Simulation summary

1. monoclinic Hg₆S₂SeTe₃ (Cm), -1% biaxial strain in the (001) plane: LDA maximum first-shell Se–neighbour separation r_max 2.702 Å, out-of-plane strain ε_⊥ for the (001) orientation 1.210 %
2. monoclinic Sn₂Mo₂N₅F₅ (Pm): PET-MAD-S 1.6 (machine-learned potential) mean atomic volume 15 Å^3/atom
3. Al4P3As (Amm2): LDA theoretical minimum vertical band gap 1.281 eV
4. tetragonal Ni₉Sn₂Sb (I4/mmm), +3% uniaxial strain along [100], other dimensions held: PBE (remark: doubtful: the average over energy may be far from the value at the Fermi level itself, and can even change the other way) electronic density of states near the Fermi level (within about 0.4 eV) 0.910 states/eV per atom
5. rhombohedral LaBiSc₂O₆ (R32): MACE-MPA-0 (machine-learned potential) ΔH_f -3.0 eV per atom
6. SiGe (P21/m), -1% biaxial strain in the (001) plane: PBEsol (remark: doubtful: the gap is so narrow that the bands may be inverted) orientationally averaged effective hole mass (harmonic average) 0.153 m₀
7. trigonal LaBiAl₂O₆ (P-3m1): MACE-MPA-0+D3(BJ) (machine-learned potential) mean atomic volume 13 Å^3/atom
8. cubic BN (F-43m), at 4.5 GPa: r²SCAN+D3(BJ) (remark: without LO-TO splitting) ω_max(Γ) 1067 cm⁻¹ [experiment: BN (zinc blende, F-43m) at ambient pressure: highest zone-centre phonon 1055 cm⁻¹ (UV Raman)]
9. cubic Mg₃Ag₂Te₄ (P-43m): PBE+D3(BJ) ΔH_f -0.5 eV per atom
10. tetragonal LaCo₂B₂ (I4/mmm), -0.8% biaxial strain in the (001) plane: r2SCAN out-of-plane strain ε_⊥ for the (001) orientation 0.680 %
11. tetragonal ZrMoTe₈ (P422): r2SCAN (remark: doubtful: it includes the strain energy of another functional's geometry) ΔH_f -0.4 eV per atom
12. Gd2Fe12Co3Al2 (R-3m): PBE+U ΔH_f -0.1 eV per atom